First-principles data

| formula | space group | case | functional | result | expt. |
|---|---|---|---|---|---|
| ordered Hf$_{0.4}$Ti$_{0.6}$N | R-3m | under biaxial strain of -1% in the (0001) plane | PBE | lattice constant a 3.068 Å; lattice constant c 38.03 Å; density 9.172 g/cm³; mean distance to the nearest neighbour 2.169 Å; shortest distance from Ti to its first shell of neighbours 2.142 Å; longest distance from Ti to its first shell of neighbours 2.157 Å | - |
| CdAlInTe$_4$ | I-4 | at 3 gigapascals | PBEsol | lattice constant a 5.969 Å; lattice constant c 11.91 Å; density 5.984 g/cm³; mean distance to the nearest neighbour 2.652 Å; shortest distance from Cd to its first shell of neighbours 2.776 Å; longest distance from Cd to its first shell of neighbours 2.776 Å | - |
| FeSO$_4$ (ferrous sulfate) | Pnma | +2% axial strain in the [001] direction | PBEsol | lattice constant a 8.632 Å; lattice constant b 6.643 Å; lattice constant c 4.903 Å; density 3.589 g/cm³; mean distance to the nearest neighbour 1.570 Å; shortest distance from S to its first shell of neighbours 1.474 Å | FeSO4 (Pnma): a = 8.704, b = 6.801, c = 4.787 Å (293 K, diffraction, on the paper's own axes); unstrained FeSO4 (orthorhombic): density 3.65 g/cm³ (298 K) |
| Zr$_2$TiNiSi$_4$ | Pm | - | PBEsol | lattice constant a 5.058 Å; lattice constant b 3.670 Å; lattice constant c 6.828 Å; density 5.344 g/cm³; mean distance to the nearest neighbour 2.437 Å; β of the conventional cell 100.3 ° | - |
| Bi2Te3 | R-3m | -0.8% biaxial strain in the (0001) plane | PBE+D3(BJ) | lattice constant a 4.358 Å; lattice constant c 30.49 Å; density 7.954 g/cm³; mean distance to the nearest neighbour 3.098 Å; shortest distance from Te to its first shell of neighbours 3.063 Å; longest distance from Te to its first shell of neighbours 3.236 Å | unstrained Bi2Te3 (tetradymite structure, R-3m): density 7.86 g/cm³ (from X-ray cell); unstrained Bi2Te3 (tetradymite, R-3m): a = 4.38, c = 30.45 Å (298 K) |
| CsRbAg$_2$F$_6$ | I422 | - | r2SCAN | lattice constant a 6.250 Å; lattice constant c 8.703 Å; density 5.355 g/cm³; mean distance to the nearest neighbour 2.320 Å | - |
| Cr$_3$Ga | Pm-3n | - | PBEsol | lattice constant a 4.535 Å; density 8.037 g/cm³; mean distance to the nearest neighbour 2.334 Å | a = 4.645 Å (Cr3Si type) |
| 2H β-gallium selenide | - | under biaxial strain of -2.25% in the (0001) plane | PBE+D3(BJ) | lattice constant a 3.692 Å; lattice constant c 16.15 Å; density 5.182 g/cm³; mean distance to the nearest neighbour 2.453 Å; shortest distance from Ga to its first shell of neighbours 2.447 Å; longest distance from Ga to its first shell of neighbours 2.459 Å | unstrained GaSe (hexagonal, P63/mmc): density 5.03 g/cm³; unstrained GaSe (β (GaS type), P63/mmc): a = 3.755 Å (β assignment uncertain) |
| CsPbI3 | Pm-3m | at 2 GPa | LDA | lattice constant a 5.968 Å; density 5.632 g/cm³; mean distance to the nearest neighbour 3.231 Å | CsPbI3 (cubic perovskite, Pm-3m) at ambient pressure: a = 6.289 Å |
| ordered Ge$_{2.5}$Si$_{0.5}$N$_4$ | R-3m | - | PBEsol | lattice constant a 5.767 Å; lattice constant c 14.10 Å; density 6.174 g/cm³; mean distance to the nearest neighbour 1.907 Å; shortest distance from Ge to its first shell of neighbours 1.873 Å; longest distance from Ge to its first shell of neighbours 1.992 Å | - |
| MnP-type WP | Pnma | at 12 GPa | PBE | lattice constant a 5.648 Å; lattice constant b 3.193 Å; lattice constant c 6.205 Å; density 12.75 g/cm³; mean distance to the nearest neighbour 2.448 Å; shortest distance from W to its first shell of neighbours 2.448 Å | WP (MnP-type orthorhombic, Pnma): a = 5.722, b = 3.243, c = 6.211 Å (300 K, Pnma setting, powder X-ray diffraction, on the paper's own axes); WP (MnP-type, Pnma) at ambient pressure: density 12.3 g/cm³ |
| Nb$_6$WC$_2$N$_5$ | P3m1 | - | PBEsol | lattice constant a 2.946 Å; lattice constant c 19.95 Å; density 9.246 g/cm³; mean distance to the nearest neighbour 2.196 Å; shortest distance from Nb to its first shell of neighbours 2.190 Å; longest distance from Nb to its first shell of neighbours 2.300 Å | - |